Calculated properties

magnesium metaborate (C2/c) | HSE06 | calculated bandgap energy: 8.8 eV
Cu2Nb8O21 (C2/m) | HSE06 | calculated bandgap energy: 2.1 eV; vs measured: band gap = 1.65 eV (powder, UV-vis diffuse reflectance)
NaInSi2O6 clinopyroxene | DD-r2SCANH with spin-orbit coupling | calculated bandgap energy: 7.7 eV
Zr3AlC2 MAX phase (P63/mmc) | r2SCAN | calculated bandgap energy: 0.0 eV